Compound, Space group, System, Functional, Volume [Å³/atom], lab value
hexagonal LaF₃, P6₃/mmc, -, r²SCAN, 13.7, volume 13.70 Å³/atom (diffraction)
trigonal GeSc₄Se₇, P-3m1, -, r²SCAN+rVV10, 24.0, -
YPd2Zn3, P6/mmm, -, vdW-DF-cx, 16.6, -
orthorhombic Pb₂Zn₃SeTe₄, Immm, -, SevenNet-0 (machine-learned potential), 27.9, -
monoclinic NaHgS, C2/m, -, r²SCAN, 26.1, -
rhombohedral AlMoCo₁₀, R-3, -, GGA-PBEsol, 10.8, -
orthorhombic Nb₅CrMn₆, Immm, -, GGA-PBEsol, 13.4, -
rhombohedral In₇GaP₅Sb₃, R3m, "(0001) biaxial strain, ε = -0.75%", GGA-PBEsol, 27.6, -